Simulation summary

crystal	symmetry	case	observed	functional	remark	result
Li2TaVO6	R-3	on the lattice of Li2TaAsO6	-	DFT-PBE	without LO-TO splitting	ω_max(Γ) 875 cm⁻¹
HfZrN₂	Pmmn, #59	-	-	DFT-PBE	-	electronic DOS in a window of about ±0.4 eV centered on the Fermi energy 0.263 states/eV per atom; energy per atom referenced to the P6̄m2 atomic arrangement -0.964 meV per atom
Mg₂SnSiO₆	Cc, #9	-	-	DFT-PBEsol	-	electron effective mass 0.39 m₀
CoPtMnNi	P4mm	-	-	SCAN	doubtful: it includes the strain energy of another functional's geometry	heat of formation -0.17 eV atom⁻¹
CdZn₃S₂Te₂	Cmm2, #35	(010) plane strained biaxially by +1%	-	PET-MAD-S 1.6 (machine-learned potential)	-	cell volume per atom 25.6 A^3/atom
BaPd₂Sb₂	P4/mmm, #123	(001) plane strained biaxially by +1%	-	DFT (LDA)	-	electronic DOS in a window of about ±0.2 eV centered on the Fermi energy 0.374 states/eV per atom
hawleyite (CdS)	-	-3% axial strain in the [001] direction	unstrained CdS (F-43m): volume = 24.81 Å³/atom (diffraction)	PW91	-	cell volume per atom 25.9 A^3/atom
BaCrSb₂	I4/mmm, #139	-	-	DFT-PBE	-	cell volume per atom 30.3 A^3/atom
half-Heusler DyPtBi	-	-	-	LDA+U	-	electronic DOS in a window of about ±0.2 eV centered on the Fermi energy 2.500 states/eV per atom; average vF 0.425 10⁵ m/s; spin polarization around the Fermi energy -95.68 %; maximum site-projected spin moment 4.837 μB
Sr2ZrNbO6	P4/mmm	-	-	DFT-PBEsol	-	heat of formation -3.15 eV atom⁻¹
VSiC₂	P6₃mc, #186	-	-	SevenNet-l3i5 (machine-learned potential)	-	second-order elastic constant C44 44.22 GPa; VRH Poisson's ratio 0.372; longitudinal wave velocity of the polycrystalline aggregate 9.023 km/s; transverse wave speed cT in a polycrystalline solid 4.076 km/s; ΘD (elastic) 618.5 K
HfTa₃O₈	Pmmm, #47	-	-	DFT (r2SCAN)	-	cell volume per atom 12.0 A^3/atom